Task: estimate the rev-vdW-DF2 result for monoclinic tantalum sulfide Ta5S8 in C2/m (biaxial ε∥ = +1.6%, (100) plane).
Answer: density of states within about 0.4 eV of the Fermi level 0.390 states/eV per atom, energy relative to the unstrained cell 6.833 meV/atom and mean in-plane stress, positive in tension 3.792 GPa

Q: What does HSE06 give for tetragonal Cs2TeO2F4 in I4/mmm (under 1 GPa pressure)?
A: The lattice constant c is 9.926 Å and the density is 4.369 g/cm³.

Task: estimate the r2SCAN+D3(BJ) result for La3Al15Ge5O37 in Cc (remark: doubtful: the cell isn't fully relaxed).
Answer: electron effective mass 0.51 electron masses

Task: estimate the GFN1-xTB (tight binding) result for 2H-tungsten(IV) sulfide in P6_3/mmc (remark: doubtful: it relaxed to a cell whose proportions differ from the given one's by over 8%).
Answer: volume 17.1 Å³ per atom
Measurements on WS2 (P63/mmc) find a volume of 17.68 Å³/atom (diffraction).